We ran rVV10 on rhombohedral TaV2S6 (space group R-3) and found that its magnetic moment is 0.26 μB per atom.

We ran LDA+U on trigonal NiRe2O8 (space group P-3m1) ((0001) plane strained biaxially by +2%) and found that its magnetic moment is 0.18 μB per atom.

When Na3CrH6 (space group R-3) is calculated with PBEsol+SOC, the magnetic moment is 0.30 μB per atom.

We ran TM on hexagonal Mn2Pb (space group P63/mmc) and found that its magnetic moment is 2.14 μB per atom.

We ran DFT (LDA) on inverse Heusler Fe2CoSi (space group F-43m) and found that its magnetic moment is 1.16 μB per atom. Measurements on it find a saturation moment per atom of 1.248 μB (inverse Heusler Xa (Hg2CuTi type)).

We ran PBEsol+SOC on cubic Ce3CrN (space group Pm-3m) and found that its magnetic moment is 0.42 μB per atom.

When LaCoZnGa2 (space group I-4m2) is calculated with PBEsol+SOC, the magnetic moment is 0.26 μB per atom.

We ran DFT (r2SCAN) on orthorhombic TaVIr2O8 (space group Immm) and found that its magnetic moment is 0.05 μB per atom.

When monoclinic FeIr3 (space group P2/m) is calculated with optB88-vdW, the magnetic moment is 0.00 μB per atom.

We ran DFT (r2SCAN) on α-Co (space group P63/mmc) and found that its magnetic moment is 1.73 μB per atom. As measured, it has a saturation moment per atom of 1.7 μB (bulk).

When Rh2Ni3 (space group I4/mmm) is calculated with DFT (r2SCAN) (remark: doubtful: two programs disagree under PBEsol), the magnetic moment is 0.88 μB per atom.

We ran HSEsol on Pt7Ni2 (space group P-31m) (at 2.5 GPa) and found that its magnetic moment is 0.48 μB per atom.

When cubic Gd3ScO (space group Pm-3m) ((001) plane strained biaxially by +1.2%) is calculated with rMS-RPBEl (remark: not the ground state), the magnetic moment is 4.45 μB per atom.

We ran HSEsol on VAu3 (space group R-3m) and found that its magnetic moment is 0.83 μB per atom.

When trigonal CaRuNiO6 (space group P312) (cell parameters taken from BaRuNiO6) is calculated with DFT (PBEsol), the magnetic moment is 0.22 μB per atom.

When VAg4 (space group C2/m) is calculated with DFT (r2SCAN), the magnetic moment is 0.00 μB per atom.

We ran hybrid DFT (HSE06) on tetragonal TiMnIr8 (space group P4/m) and found that its magnetic moment is 0.37 μB per atom.

We ran DFT (PBEsol) on Pt7Ni (space group Fm-3m) (+2% biaxial strain in the (001) plane) (remark: doubtful) and found that its magnetic moment is 0.23 μB per atom.

When L21 MnCo2Sn ((001) plane strained biaxially by -1.5%) is calculated with DFT (PBEsol), the magnetic moment is 1.25 μB per atom. When unstrained MnCo2Sn (Fm-3m) is measured, the saturation moment per atom is 1.225 μB (polycrystal, 4.2 K, magnetisation at 70 kOe).

We ran DFT (LDA) on tetragonal In2MnSnS4 (space group I-42m) and found that its magnetic moment is 0.00 μB per atom.

When cubic Ta3Ni (space group Pm-3n) (cell parameters taken from V3Ni) is calculated with DFT (PBEsol), the magnetic moment is 0.00 μB per atom.

We ran DFT (r2SCAN) on tetragonal Sr2K2NiO2Te2 (space group I4/mmm) (remark: not the ground state) and found that its magnetic moment is 0.22 μB per atom.

We ran DFT (PBEsol) on ε-Fe3N and found that its magnetic moment is 1.43 μB per atom. As measured, it has a saturation moment per atom of 1.5 μB (spontaneous magnetisation).

We ran optB88-vdW on cubic MnTe (space group F-43m) (cell parameters taken from MgTe) and found that its magnetic moment is 2.49 μB per atom.